Computed values

When TaP [P-6m2] is calculated with PBEsol, the bulk modulus is 216 GPa. Experiment gives TaP (I41md) a bulk modulus of 225 GPa (synchrotron XRD in a diamond anvil cell).
When zinc-blende GaAs [F-43m] is calculated with optB88-vdW, the bulk modulus is 58 GPa. Measurements on GaAs (F-43m) find a bulk modulus of 75.5 GPa.
When Pb5SeTe4 [R-3m] is calculated with MACE-MPA-0 (machine-learned potential), the bulk modulus is 39 GPa.
We ran PET-OMat-S (machine-learned potential) on Ti₃W₃Al₂C₄ [P-3m1] and found that its bulk modulus is 186 GPa.
We ran PET-OMat-S+D3(BJ) (machine-learned potential) on Sc₆InGa₂N₉ [P-31m] and found that its bulk modulus is 203 GPa.
We ran PET-OMat-S (machine-learned potential) on Sc₄As₃P [Pm-3m] and found that its bulk modulus is 85 GPa.
When Cd₂SiGeAs₄ [I-4] is calculated with PBEsol, the bulk modulus is 65 GPa.
We ran EAM (force field) on Cu₃Ni [Pm-3m] and found that its bulk modulus is 148 GPa.
We ran PBEsol on L12 PdAu₃ [Pm-3m] and found that its bulk modulus is 183 GPa.
We ran MACE-MPA-0+D3(BJ) (machine-learned potential) on CdZnPbO4 [Pmma] and found that its bulk modulus is 122 GPa.
We ran PET-OMat-S (machine-learned potential) on Pb₆S₅Se [C2/m] and found that its bulk modulus is 49 GPa.
We ran PET-OMAD-S (machine-learned potential) on Cu₂AlN₂I [I-4m2] and found that its bulk modulus is 133 GPa.